Computed values

Within PBE, Yb4Bi3 in #220 is found to have an atomic volume of 31.3 A^3/atom. Within r2SCAN, CaVOS2 in P-1 is found to have a current spin polarization along the optimal direction of 0.0 %, a maximal altermagnetic spin-splitting energy of 0.00 eV and an average altermagnetic spin splitting of 0.000 eV. Within PBE, Cs4HfSe4 in #215 (ISPIN = 1) is found to have an E_form of -1.27 eV/atom. Mo4Co2N in Fd-3m was studied in r2SCAN (remark: the magnetic order is undecided), where its net magnetic moment μ equals 0.33 μB/atom. Within r²SCAN+D4, BiSbTeS2 in #14 is found to have a net magnetic moment μ of 0.00 μB/atom. Within PBE, LiTi2Ni3Sb3 in #119 is found to have a density ρ of 6.79 g/cm3, a decomposition energy ΔEd (compound minus competing phases) of -101 meV/atom, a cohesion energy of 4.41 eV/atom and a density of states at the Fermi level of 0.08 per eV per atom. Mn2CuAl in Fm-3m was studied in r2SCAN, where its E_form equals -0.14 eV/atom. Within r²SCAN+rVV10, BaZnAsF in #129 is found to have a density ρ of 5.85 g/cm3, a decomposition energy ΔEd (compound minus competing phases) of -30 meV/atom and a cohesion energy of 4.11 eV/atom. V2F7 in C2/c was studied in r²SCAN+U, where its maximum local magnetic moment equals 1.52 μ_B, its volume magnetization μ0M equals 0.00 T and its energy advantage of parallel spin alignment over the best alternative arrangement equals -1 meV per magnetic atom. Within a learned potential, which relaxed it where DFT didn't, Sc3Pt3Al2 in #193 is found to have a MLIP-optimized volume of 17.34 A^3/atom, a formation energy from geometry optimization with a machine learning interatomic potential alone of -1.100 eV/atom and an energy above hull after MLIP-only relaxation of 87 meV/atom. Within HSE06, TmTa3O6 in #155 (remark: 4f levels left out) is found to have a calculated energy gap of 2.25 eV. CrB-type nickel monoboride was studied in r2SCAN, where its density ρ equals 7.31 g/cm3, its cohesion energy equals 5.67 eV/atom and its density of states at the Fermi level equals 0.26 per eV per atom. Measurements on it find a density of 7.13 g/cm³ (CrB type). RaTe (radium telluride) in #225 (ISPIN = 1) was studied in r2SCAN, where its calculated smallest direct band-gap energy Eg,dir equals 2.47 eV. TlFeBr4 in #52 was studied in r²SCAN+rVV10, where its atomic volume equals 32.4 A^3/atom. Measurements on TlFeBr4 (Pnna) find a volume of 33.91 Å³/atom (diffraction). SrTiN2 in #122 was studied in r²SCANh, where its calculated smallest direct band-gap energy Eg,dir equals 3.61 eV, its density ρ equals 4.39 g/cm3 and its decomposition energy ΔEd (compound minus competing phases) equals 115 meV/atom. In the lab, SrTiN2 (P4/nmm) shows a band gap of 1.63 eV (polycrystal, optical absorption edge). Within r2SCAN, ThCu2P2 in Pnma is found to have an atomic volume of 17.1 A^3/atom. In the lab, ThCu2P2 (P-3m1) shows a volume of 18.18 Å³/atom (diffraction).